{"compound": "trigonal Ga3PAs2", "space_group": "P3m1", "system": "in the Al3PAs2 lattice", "method": "DFT-HSE06", "calculated direct band gap [eV]": 1.468}
{"compound": "tetragonal BaSrTi2O6 (BST 50/50)", "space_group": "I4mm", "system": "shear strain of +1.5% between the [001] and [100] directions", "method": "DFT-PBEsol", "calculated direct band gap [eV]": 2.035, "experiment": "BaSrTi2O6 (alloy, Pm-3m): smallest direct gap = 3.96 eV (film, optical transmittance)"}
{"compound": "InAlN2", "space_group": "P3m1", "method": "DFT-PBEsol", "calculated direct band gap [eV]": 0.632, "experiment": "Al0.5In0.5N (alloy, wurtzite, P63mc): optical gap = 2.56 eV (film, sputtered on sapphire, degenerate n-type 10^20-10^21 cm-3, Burstein-Moss shifted)"}
{"compound": "trigonal Cd2Mg6S5Se3", "space_group": "P3m1", "method": "HSE06@PBE", "calculated direct band gap [eV]": 2.279}
{"compound": "rock salt zinc monoxide", "system": "+1% equibiaxial strain in (001), other strain components zero", "method": "GW (G0W0@PBE)", "calculated direct band gap [eV]": 3.164, "experiment": "unstrained ZnO (P63mc): band gap = 3.4 eV"}
{"compound": "TiSn3S4Se4", "space_group": "C2/m", "system": "-2.4% uniaxial strain along [001]", "method": "DFT-r2SCAN", "remark": "doubtful: the gap is so narrow that the bands may be crossed or inverted", "calculated direct band gap [eV]": 0.414}
{"compound": "HfSnO4", "space_group": "P-4m2", "method": "GW (G0W0@PBE)", "calculated direct band gap [eV]": 3.059}
{"compound": "cubic CaCl2 (calcium dichloride)", "space_group": "Fm-3m", "method": "GW (G0W0@PBE)", "calculated direct band gap [eV]": 7.922, "experiment": "CaCl2 (Pnnm): band gap = 10.5 eV (single crystal, XPS and quantum yield)"}